DFT results

1. SrSe₂ (strontium selenide) in C2/c: GGA-PBEsol volume 28.0 Å³/atom
2. intermetallic CoAgNi₄Ga₂ in I4/mmm: HSE06 volume 12.3 Å³/atom
3. intermetallic TiAg₄Al in Cmmm: HSE06 volume 16.7 Å³/atom
4. wurtzite BeTe in P63mc: HSE06 volume 22.3 Å³/atom
5. Be₃Zn₂Se₂Te₃ in R3m: r²SCAN volume 22.8 Å³/atom
6. MgHg₂Zn₂S₅ (magnesium mercury zinc sulfide) in Imm2: r2SCAN+SOC volume 22.5 Å³/atom
7. CaIn₂PbI₅Br in P1: HSE06 volume 44.3 Å³/atom
8. Al₄PAs₃ in P4̄m2, (001) plane strained biaxially by +1%: r²SCAN volume 22.5 Å³/atom
9. intermetallic Sr₈BaLaZn₂ in I4/mmm: vdW-DF2 volume 46.1 Å³/atom
10. Hf₂SnS₃Se₃ in P3m1, (0001) plane strained biaxially by -3%: vdW-DF-C09 volume 22.0 Å³/atom
11. RbSnSb (rubidium tin antimonide) in R3m: PET-OMat-S+D3(BJ) (machine-learned potential) volume 38.4 Å³/atom
12. MoSn₂S₆ (molybdenum tin sulfide) in R3̄: rVV10 volume 22.4 Å³/atom
13. cubic KZnF₃: LDA volume 12.6 Å³/atom; vs measured: volume = 13.29 Å³/atom (diffraction)
14. intermetallic Nb₅Ag in Cmmm, +3% [100] uniaxial strain: HSE06 volume 18.0 Å³/atom
15. Mg2SiS4 in Fd-3m: r²SCAN volume 18.8 Å³/atom
16. Rb₂LaYO₄ (rubidium lanthanum yttrium oxide) in P2/m: LDA volume 17.4 Å³/atom
17. Cs₂SrMnI₆ (cesium strontium manganese iodide) in Fm3̄m: r2SCAN+rVV10 volume 44.3 Å³/atom
18. intermetallic NiAl₂ in Fm3̄m: LDA volume 14.5 Å³/atom
19. BaCu₃Si (barium copper silicide) in R3m: BEEF-vdW volume 20.3 Å³/atom
20. Mg₃SnS₄ (magnesium tin sulfide) in P4/mmm: GGA-PBEsol volume 19.3 Å³/atom
21. Ca₂MgO₃ (calcium magnesium oxide) in P3̄m1: r²SCAN volume 12.3 Å³/atom
22. intermetallic TaMo₄ in I4/m, (001) plane strained biaxially by +2.4%: EAM (force field) volume 16.5 Å³/atom
23. intermetallic Y₃CuZn₂ in P4/mmm: r2SCAN+SOC volume 22.0 Å³/atom
24. SrAg₄P₂ (strontium silver phosphide) in R3̄m: HSE06 volume 20.0 Å³/atom
25. Sc₃InN₄ (scandium indium nitride) in Pmmn: r²SCAN volume 11.7 Å³/atom
26. SrSnPbTe₃ (strontium tin lead telluride) in Imm2: GGA-PBEsol volume 33.8 Å³/atom
27. VSi (vanadium silicide) in P2₁3: PET-OMAD-S (machine-learned potential) volume 13.0 Å³/atom
28. intermetallic WNbFe in Imma: HSE06 (remark: doubtful) volume 15.5 Å³/atom
29. MgSiO₃ in Pmma: PBEsol+D3(BJ) volume 10.4 Å³/atom; vs measured: MgSiO3 (Pbca): volume = 10.41 Å³/atom (diffraction)
30. NiAs-type AlAs in P6₃/mmc, (0001) plane strained biaxially by +1.2%: HSE06 volume 18.3 Å³/atom; vs measured: unstrained AlAs (F-43m): volume = 22.67 Å³/atom (diffraction)
31. intermetallic Mg₂PtSn in P6₃/mmc: r2SCAN-L volume 19.6 Å³/atom
32. CaZrP₂ (calcium zirconium phosphide) in R3̄m: GGA-PBEsol volume 20.4 Å³/atom